Simulation summary

Task: estimate the r²SCAN result for InV₇ in I4/mmm, No. 139.
Answer: net magnetization 0.00 μ_B/atom

Q: What does r2SCAN+rVV10 give for BiAcSe in I4/mmm, No. 139?
A: The bulk modulus is 61 GPa.

Q: What does HSE give for In₂TeSe₂ in Cc, No. 9?
A: The calculated electronic band gap is 0.96 eV.

Q: What does r²SCAN give for a (100) slab of cubic TiSrO₃?
A: The specific surface energy is 1.19 J m⁻².

Task: estimate the r2SCAN+rVV10 result for GaLa₃Ca₃Si₂ in P-62m, No. 189.
Answer: E_form -0.47 eV/atom

Task: estimate the HSE result for Ca₂GeO₄ in Pnma, No. 62 (metal: Mg, role: anode).
Answer: mean Mg half-cell voltage on discharge to 0.05 V 0.76 V, Mg storage capacity down to 0.05 V 989 mAh/g and volume expansion on discharge to 0.05 V vs. Mg metal 51 %

Q: What does r²SCAN give for Mg₂GeSiN₄ in Pmn2₁, No. 31?
A: The volumetric mass density is 3.83 g/cm3, the energy relative to the most stable decomposition products is 54 meV per atom and the energy of cohesion is 4.88 eV/atom.

Q: What does r²SCAN give for a (101) slab of SrCsP in Pnma, No. 62?
A: The specific surface energy is 0.32 J m⁻².

Q: What does r²SCAN give for a (105) slab of Zn₄MnHf₅ in P4/mmm, No. 123 (without spin polarization)?
A: The E_vac − EF is 4.28 eV.

Task: estimate the r²SCAN result for β-TaBiO₄.
Answer: volumetric mass density 9.22 g/cm3, energy relative to the most stable decomposition products 9 meV per atom and energy of cohesion 6.02 eV/atom
As measured, TaBiO4 (phase not stated) has a density of 9.149 g/cm³ (from XRD lattice parameters).

Task: estimate the DD-RSH-CAM with spin-orbit coupling result for Bi₂Ge₂O₇ in C2/m, No. 12.
Answer: calculated smallest vertical gap relative to the band gap Eg, both from DD-RSH-CAM 0.00 eV

Q: What does r²SCAN give for In₁₈Ti₃₆ON₁₇ in P-3m1, No. 164 (without spin polarization)?
A: The volume per atom is 14.3 Å³ per atom.

Task: estimate the r²SCAN result for a (310) slab of Pt₈Te in I4/mmm, No. 139 (remark: perhaps lowered by a distortion).
Answer: specific surface energy 1.01 J m⁻²

Task: estimate the r2SCAN+rVV10 result for NbNaS₂ in P6₃/mmc, No. 194.
Answer: calculated smallest direct gap 1.58 eV

Task: estimate the r²SCAN result for a (11-24) slab of GaNbTi in P6₃/mmc, No. 194.
Answer: specific surface energy 2.34 J m⁻²

Task: estimate the r²SCAN result for V₇Ge in Im-3m, No. 229.
Answer: average surface energy of the equilibrium crystal shape 2.645 J m⁻², relative area of the most exposed facet family in the Wulff construction 52 %, flatness of the Wulff construction 1, elongation ratio of the Wulff shape 1, degree of sphericity of the equilibrium crystal habit 0.97 and ΔEf (5 nm particle) 0.095 eV/atom

Task: estimate the HSE result for VMg₂O₃ in Immm, No. 71.
Answer: volume per atom 9.5 Å³ per atom

Q: What does GGA-PBEsol give for a (0001) slab of Bi₃CuLa₅ in P6₃/mcm, No. 193?
A: The E_vac − EF is 2.71 eV.

Task: estimate the r2SCAN+rVV10 result for a (310) slab of half-Heusler SnPdZr.
Answer: specific surface energy 2.08 J m⁻²

Task: estimate the r²SCAN result for Ru₂ZrBa₃O₉ in P6₃/mmc, No. 194.
Answer: volume per atom 13.9 Å³ per atom
As measured, it has a volume of 13.76 Å³/atom (diffraction).

Task: estimate the r2SCAN+rVV10 result for the (10-2) surface of CaLa2PtO6 in P21/c.
Answer: specific surface energy 1.78 J m⁻²

Task: estimate the HSE06 with spin-orbit coupling where it matters, at 300 K result for Zn3ScGaO6 in R3m.
Answer: n-type DOS effective mass md* at the HSE06 level 0.35 m_0

Q: What does r²SCAN give for Bi₂La₃Te in Immm, No. 71?
A: The E_form is -1.51 eV/atom.

Q: What does r²SCAN give for LaAl5 in Cmcm?
A: The current spin polarization P (majority minus minority) is 0.00 %, the minimum plasma energy ħω_p over all directions is 3.11 eV, the ħω_p (largest principal component) is 4.97 eV, the ρλ product is 17.3 10⁻¹⁶ Ω m², the resistivity × electron MFP, best axis is 13.4 10⁻¹⁶ Ω m² and the highest ρλ among the transport axes is 26.7 10⁻¹⁶ Ω m².